Simulation summary

tetragonal RuPdAl<sub>2</sub> intermetallic in P4/mmm was studied in DFT (r2SCAN), where its volumetric mass density equals 8.016 g/cm^3, its ⟨d<sub>NN</sub>⟩ equals 2.601 angstrom, its average bond length from Pd to its 8 closest atoms equals 2.601 angstrom and its average bond length from Ru to its 8 closest atoms equals 2.601 angstrom. Within vdW-DF-cx, rhombohedral lanthanum nickel germanide La<sub>2</sub>Ni<sub>3</sub>Ge in R-3m is found to have a density of electronic states g(E) within roughly 0.2 eV on either side of the Fermi level of 0.851 states/eV per atom. Within vdW-DF3-opt1, tetragonal CsMg<sub>4</sub>Bi<sub>3</sub> intermetallic in P4/mmm is found to have a V/N of 33 Å³ per atom. tetragonal TaTi<sub>5</sub>C<sub>3</sub>N<sub>3</sub> in P4mm was studied in hybrid DFT (HSE06), where its V/N equals 10 Å³ per atom. Within r2SCAN+D3(BJ)-ATM, rhombohedral yttrium scandium aluminum oxide YSc<sub>2</sub>AlO<sub>6</sub> in R3 is found to have an ε(0) of 15. Within DFT (LDA), cubic scandium rhodium selenide ScRhSe in F-43m is found to have a modulus of rigidity (Hill average) of 41.20 GPa, a modulus of elasticity (Hill average) of 112.3 GPa, a second-order elastic constant C<sub>11</sub> of 180.5 GPa, a second-order elastic constant C<sub>12</sub> of 113.8 GPa, a second-order elastic constant C<sub>44</sub> of 47.45 GPa and a Poisson's ratio (Hill) of 0.362. monoclinic titanium niobium molybdenum silicide TiNbMoSi<sub>6</sub> in P2 was studied in DFT (r2SCAN), where its density of electronic states g(E) within roughly 0.2 eV on either side of the Fermi level equals 0.307 states/eV per atom. Sn3GeO8 in C2/m was studied in DFT-PBEsol, where its lowest optical-branch frequency at the BZ center (negative for an imaginary mode) equals 115.2 cm⁻¹, its orientation-averaged phonon thermal conductivity at room temperature equals 22.25 W/mK and its direction-averaged lattice contribution to the thermal conductivity at room temperature with every element isotopically pure equals 23.02 W/mK. Within MACE-MPA-0 (machine-learned potential), orthorhombic ordered WIn<sub>0.5</sub>Ga<sub>0.5</sub>O<sub>4</sub> in Imm2 (at 1.5 GPa) is found to have a lowest optical-branch frequency at the BZ center (negative for an imaginary mode) of 75.86 cm⁻¹. monoclinic Al<sub>2</sub>BiSbTe<sub>4</sub> in P2/m (at 3 GPa) was studied in hybrid DFT (HSE06), where its V/N equals 26 Å³ per atom. monoclinic ordered In<sub>0.75</sub>Ga<sub>0.25</sub>P<sub>0.75</sub>As<sub>0.25</sub> in Cm (+2.4% biaxial strain in the (001) plane) was studied in hybrid DFT (HSE06), where its computed direct band gap equals 0.859 eV, its total energy per atom referenced to zero strain equals 10.52 meV atom⁻¹ and its ⟨σ<sub>∥</sub>⟩ (tension positive) equals 2.757 GPa. Within DFT (r2SCAN), tetragonal calcium ruthenium arsenide CaRu<sub>2</sub>As<sub>2</sub> in I4/mmm is found to have a 300 K lattice-scattering resistivity in the basal plane of 27.72 μΩ cm, a c-axis resistivity due to electron-phonon scattering at room temperature of 15.74 μΩ cm, an e-ph coupling constant of 0.269 and a conduction-electron mean free path at room temperature of 9.795 nm. monoclinic In<sub>4</sub>Al<sub>3</sub>P<sub>6</sub>As in Cm (on the lattice of In4Al3P6Sb) was studied in r2SCAN+D3(BJ)-ATM, where its direction-averaged optical dielectric constant equals 8.896 and its directionally averaged long-wavelength refractive index equals 2.983. Within MACE-MPA-0+D3(BJ) (machine-learned potential), rhombohedral ordered Mg<sub>0.5</sub>Zn<sub>0.5</sub>O in R3m (+1.2% biaxial strain in the (10-10) plane) is found to have a total energy per atom referenced to zero strain of 1.993 meV atom⁻¹ and a ⟨σ<sub>∥</sub>⟩ (tension positive) of 2.217 GPa. monoclinic MgSiAs<sub>2</sub> in Cm was studied in DFT (r2SCAN), where its directionally averaged hole effective mass (harmonic mean) equals 0.586 mₑ. CdAl2Te4 in P-42m was studied in PET-MAD-S 1.6 (machine-learned potential), where its second-order elastic constant C<sub>44</sub> equals 19.91 GPa, its Poisson's ratio (Hill) equals 0.284, its isotropic aggregate V<sub>P</sub> equals 3.350 km s⁻¹, its polycrystalline transverse sound velocity equals 1.839 km s⁻¹ and its Debye temperature (elastic) equals 190.6 K. Within DFT (r2SCAN), Y2C3N6 in C2/m (+2.4% biaxial strain in the (001) plane, other dimensions held) is found to have a ⟨d<sub>NN</sub>⟩ of 1.431 angstrom, a shortest N nearest-neighbour distance of 1.212 angstrom and a longest N bond length in the first coordination shell of 1.243 angstrom. cubic YNbAl<sub>4</sub> intermetallic in F-43m was studied in hybrid DFT (HSE06), where its computed energy gap equals 0.0 eV. Measurements on NbPt3 (P21/m) find a volume of 15.35 Å³/atom (diffraction). hexagonal NbPt<sub>3</sub> intermetallic in P6<sub>3</sub>/mmc was studied in PET-OMat-S (machine-learned potential), where its V/N equals 16 Å³ per atom. Within DFT (r2SCAN), trigonal MgTlO<sub>6</sub>I in P312 is found to have an electron band mass of 0.23 mₑ. tetragonal In<sub>4</sub>GeSb<sub>2</sub>Se in I-42m was studied in MS1, where its ΔH<sub>f</sub> equals -0.2 eV atom⁻¹. trigonal ordered TaMoS<sub>3.5</sub>Se<sub>0.5</sub> in P3m1 was studied in r2SCAN+rVV10 (remark: without LO-TO splitting), where its highest Γ-point phonon frequency equals 395 cm⁻¹. Within MACE-MPA-0 (machine-learned potential), monoclinic LaHf<sub>2</sub>Cd<sub>3</sub>In<sub>6</sub> intermetallic in C2/m (on the lattice of LaHf2Zn3In6) (remark: without LO-TO splitting) is found to have a highest Γ-point phonon frequency of 198 cm⁻¹. Within DFT (r2SCAN), cubic Ni<sub>3</sub>Al intermetallic in Fm-3m is found to have a lowest optical-branch frequency at the BZ center (negative for an imaginary mode) of 193.5 cm⁻¹.